{"compound": "Se4 W1 Zr1", "space_group": "P2/m, No. 10", "method": "HSE06", "calculated band gap [eV]": 0.00}
{"compound": "Fe1 Li1 O3 Zn1", "space_group": "C2, No. 5", "method": "r2SCAN", "remark": "doubtful", "effective mass of electrons [mₑ]": 3.74}
{"compound": "KPH", "space_group": "P1", "system": "-1.5% uniaxial strain along [100]", "method": "PET-OMat-S (machine-learned potential)", "V/N [A^3/atom]": 26.1}
{"compound": "C4 Ta1 Ti2 V3", "space_group": "P-3m1, No. 164", "system": "at 8 GPa", "method": "HSE06", "V/N [A^3/atom]": 11.0}
{"compound": "Au3 Ni8 Pd1", "space_group": "P-6m2, No. 187", "method": "optPBE-vdW", "V/N [A^3/atom]": 13.5}
{"compound": "ordered In₀.₅Al₀.₅As", "space_group": "P3m1, No. 156", "method": "PET-OMAD-S (machine-learned potential)", "remark": "without LO-TO splitting", "highest optical phonon frequency at Γ [cm^-1]": 335}
{"compound": "Fe6 Ge1 Mn1", "space_group": "P-6m2, No. 187", "system": "ε_[11-20] = +2.4%, uniaxial", "method": "SevenNet-0 (machine-learned potential)", "strain energy [meV atom⁻¹]": -13.32, "uniaxial stress (tension positive) [GPa]": 0.706}
{"compound": "Fe7 Mn3", "space_group": "P3m1, No. 156", "method": "SG4", "DOS near EF (about ±0.2 eV) [states/eV per atom]": 1.238}
{"compound": "Ga3 In5 S1 Se7", "space_group": "P3m1, No. 156", "system": "+2.4% biaxial strain parallel to (0001)", "method": "HSE12s", "calculated band gap [eV]": 0.96}
{"compound": "Au1 La1 Sb2 Zn1", "space_group": "P3m1, No. 156", "method": "PET-OMat-S (machine-learned potential)", "C44 [GPa]": 20.31, "Hill-averaged Poisson ratio": 0.295, "longitudinal sound velocity vl (polycrystalline) [km/s]": 3.301, "transverse acoustic velocity vT in polycrystalline form [km/s]": 1.781, "elastic-constant Debye temperature TD [K]": 193.8}
{"compound": "Cu1 Fe1 Ge1", "space_group": "Cmcm, No. 63", "system": "cell parameters taken from FeCuSi", "method": "HSE06", "net magnetic moment μ [μB/atom]": 0.00}
{"compound": "CoSn", "space_group": "C2/m", "experimental value": "CoSn (P6/mmm): band gap 0 eV (metallic, no gap)", "method": "HSE06", "calculated band gap [eV]": 0.00}
{"compound": "Co4 In2 Ni1 Ru1", "space_group": "R-3m, No. 166", "method": "r2SCAN", "calculated band gap [eV]": 0.00}
{"compound": "VSnSe3Te", "space_group": "Cm", "method": "r2SCAN+D3(BJ)", "remark": "doubtful", "DOS near EF (about ±0.2 eV) [states/eV per atom]": 0.474}
{"compound": "Hg2 Mg1 Te4 Zn1", "space_group": "P-4m2, No. 115", "method": "r2SCAN+rVV10+SOC", "calculated band gap [eV]": 0.47}
{"compound": "Ga1 Mn1 Rh1 Ru1", "space_group": "R3m, No. 160", "system": "at 12 GPa", "method": "r2SCAN", "V/N [A^3/atom]": 12.8}
{"compound": "Co1 Ir5 Si3", "space_group": "I-4m2, No. 119", "method": "PBEsol", "remark": "doubtful", "net magnetic moment μ [μB/atom]": 0.06}
{"compound": "W2Pb2S5Se3", "space_group": "P3m1", "system": "at 0.5 GPa", "method": "r2SCAN+rVV10", "lattice parameter a [Å]": 3.562, "lattice parameter c [Å]": 24.03, "volumetric mass density [g/cm3]": 7.415, "average nearest-neighbour interatomic distance [Å]": 2.586, "shortest bond length from W to its first coordination sphere [Å]": 2.473, "maximum distance from W to its first-shell neighbors [Å]": 2.579}
{"compound": "Fe1 O3 Pt1", "space_group": "Cmmm, No. 65", "method": "PBEsol", "DOS near EF (about ±0.2 eV) [states/eV per atom]": 0.575, "DOS spin polarization near EF [%]": -93.16, "largest on-site spin moment [Bohr magnetons]": 3.688}
{"compound": "Cu1 S2 Sc1", "space_group": "P-4m2, No. 115", "experimental value": "Cu1 S2 Sc1 (P3m1): volume 18.40 Å³/atom (diffraction)", "method": "PBEsol", "V/N [A^3/atom]": 20.3}
{"compound": "Ge1 Li2 Mn1 Se4", "space_group": "I-42m, No. 121", "system": "ferromagnetic alignment", "method": "r2SCAN", "V/N [A^3/atom]": 23.8}
{"compound": "Fe2 Re1 Si1", "space_group": "Fm-3m, No. 225", "method": "OFR2", "net magnetic moment μ [μB/atom]": 0.68}
{"compound": "Si1 Ti5", "space_group": "R32, No. 155", "system": "at 2.5 GPa", "method": "r2SCAN", "V/N [A^3/atom]": 15.9}
{"compound": "RuRhCo4", "space_group": "C2/m", "method": "SevenNet-l3i5 (machine-learned potential)", "formation energy per atom [eV atom⁻¹]": 0.40}